Within DFT-PBEsol, Zn2GaAl (C2/m) (remark: without LO-TO splitting) is found to have a maximum zone-center phonon frequency (no LO-TO splitting) of 268 cm-1.

Within hybrid DFT (HSE06), ordered InP₀.₂₅As₀.₂₅Sb₀.₅ (No. 25) (external pressure of 6 GPa) is found to have a calculated Eg (direct) of 0.811 eV.

Within RPA@r2SCAN, AuHfZr₂ (No. 123) is found to have a formation energy from the elements of -0.32 eV per atom.

Within DD-RSH-CAM, CaOTeZn (No. 186) is found to have a calculated Eg (direct) of 2.837 eV.

Within hybrid DFT (HSE06), B₂CrRe (No. 38) is found to have an aggregate shear-wave velocity VS of 4.071 km s⁻¹ and an elastic-constant Debye temperature TD of 648.4 K.

In4AlP4As (Imm2) (-1.5% biaxial strain in the (010) plane) was studied in hybrid DFT (HSE06), where its calculated band gap equals 1.57 eV.

α-cristobalite O₂Si (under uniaxial strain of +3% in the [001] direction, other dimensions fixed) was studied in HSEsol, where its calculated Eg (direct) equals 7.362 eV. In experiments on unstrained O2Si (P42/mnm), the optical gap is 8.75 eV (single crystal, 290 K, optical absorption threshold).

CdPbSb2 (I-42d) was studied in MACE-MPA-0 (machine-learned potential), where its polycrystalline shear modulus in the Voigt-Reuss-Hill approximation equals 10.31 GPa, its isotropic Young's modulus in the Voigt–Reuss–Hill (VRH) scheme equals 28.51 GPa, its stiffness matrix element C11 equals 45.39 GPa, its stiffness matrix element C12 equals 35.79 GPa, its stiffness matrix element C13 equals 38.02 GPa and its stiffness matrix element C33 equals 55.14 GPa.

Within PET-OMAD-S (machine-learned potential), ZrNbC (R3m) is found to have a cell volume per atom of 15.3 Å³ per atom.

Within PBEsol+D3(BJ), Hg₂MgPb₂S₅ (No. 44) is found to have a formation energy from the elements of -0.56 eV per atom.

LaPd2Au (P4/mmm) was studied in DFT-PBEsol, where its near-Fermi-level density of states (DOS, window half-width ≈ 0.2 eV) equals 0.236 states/eV per atom, its mean carrier speed at the Fermi energy equals 5.572 10⁵ m/s, its polycrystalline shear modulus in the Voigt-Reuss-Hill approximation equals 33.87 GPa, its isotropic Young's modulus in the Voigt–Reuss–Hill (VRH) scheme equals 93.23 GPa, its stiffness matrix element C11 equals 174.5 GPa and its stiffness matrix element C12 equals 114.3 GPa.

Ba₂GeHg (No. 225) was studied in DFT-PBEsol (remark: without LO-TO splitting), where its maximum zone-center phonon frequency (no LO-TO splitting) equals 100 cm-1.

Within DFT (LDA), Ba₂SiZn (No. 160) is found to have a calculated band gap of 0.00 eV.

Cs3RbAu4 (Pm-3m) was studied in DFT (r2SCAN), where its calculated Eg (direct) equals 1.970 eV.

Within rMS-RPBEl, Ba₂IrO₄ (No. 139) is found to have a cell volume per atom of 15.7 Å³ per atom.

Within DFT (r2SCAN), AlGa₃In₂P₆ (No. 25) is found to have a cell volume per atom of 22.0 Å³ per atom.